Q: What does rev-vdW-DF2 give for rock-salt scandium nitride in Fm-3m (remark: without LO-TO splitting)?
A: The highest optical phonon frequency at Γ is 295 cm^-1.
Measurements on ScN (Fm-3m) find a highest zone-centre phonon of 340.7 cm⁻¹ (film, spectroscopic ellipsometry).

Q: What does SevenNet-l3i5 (machine-learned potential) give for SnGeO4 in Cmmm ((001)-plane biaxial strain: +1%) (remark: without LO-TO splitting)?
A: The highest optical phonon frequency at Γ is 735 cm^-1.

Task: estimate the MACE-MPA-0 (machine-learned potential) result for GeTiN2 in R-3m (remark: without LO-TO splitting).
Answer: highest optical phonon frequency at Γ 471 cm^-1

Task: estimate the PET-OMAD-S (machine-learned potential) result for BST50 in P4/mmm ([001] axis strained uniaxially by -1.5%) (remark: without LO-TO splitting).
Answer: highest optical phonon frequency at Γ 744 cm^-1

Q: What does DFT (PBEsol) give for B1 indium nitride ((001)-plane biaxial strain: +1.5%) (remark: without LO-TO splitting)?
A: The highest optical phonon frequency at Γ is 329 cm^-1.
When InN (F-43m) is measured, the highest zone-centre phonon is 457 cm⁻¹ (film, Raman scattering).

Task: estimate the MACE-MPA-0 (machine-learned potential) result for 2H-SiC in P63mc (+1% biaxial strain in the (11-20) plane) (remark: without LO-TO splitting).
Answer: highest optical phonon frequency at Γ 813 cm^-1
When unstrained SiC (3C (zinc blende), F-43m) is measured, the highest zone-centre phonon is 797.5 cm⁻¹ (292 K, FTIR reflectance).

Task: estimate the DFT (PBEsol) result for GaAlPAs in P3m1 ((0001)-plane biaxial strain: -1%) (remark: without LO-TO splitting).
Answer: highest optical phonon frequency at Γ 432 cm^-1

Task: estimate the rVV10 result for AsSb3 in Cm (remark: without LO-TO splitting).
Answer: highest optical phonon frequency at Γ 185 cm^-1

Q: What does PBE+D3(BJ) give for PbSnAs2 in R3m (remark: without LO-TO splitting)?
A: The highest optical phonon frequency at Γ is 246 cm^-1.

Q: What does PET-MAD-S 1.6 (machine-learned potential) give for ScTiCN in R3m (remark: without LO-TO splitting)?
A: The highest optical phonon frequency at Γ is 704 cm^-1.

Task: estimate the SevenNet-l3i5+D3(BJ) (machine-learned potential) result for MgI2 in R-3m (-2.4% biaxial strain in the (0001) plane) (remark: without LO-TO splitting).
Answer: highest optical phonon frequency at Γ 240 cm^-1

Task: estimate the PET-OMat-S (machine-learned potential) result for Co2PtNiGe8 in C2/m (remark: without LO-TO splitting).
Answer: highest optical phonon frequency at Γ 236 cm^-1

Q: What does PET-MAD-S 1.6 (machine-learned potential) give for t-tellurium (under uniaxial strain of +3.6% in the [0001] direction, other dimensions fixed) (remark: without LO-TO splitting)?
A: The highest optical phonon frequency at Γ is 135 cm^-1.
In the lab, unstrained Te (hexagonal (trigonal) tellurium, P3121) shows a highest zone-centre phonon of 141.1 cm⁻¹ (Raman).

Task: estimate the PBE+D3 result for Al2TeSe in R3m (remark: without LO-TO splitting).
Answer: highest optical phonon frequency at Γ 446 cm^-1

Task: estimate the MACE-MPA-0 (machine-learned potential) result for BaPb2Ti3O9 in Cmmm (remark: without LO-TO splitting).
Answer: highest optical phonon frequency at Γ 722 cm^-1

Task: estimate the DFT (r2SCAN) result for HfZrC2 in P4/mmm ([001] axis strained uniaxially by -3.6%) (remark: without LO-TO splitting).
Answer: highest optical phonon frequency at Γ 638 cm^-1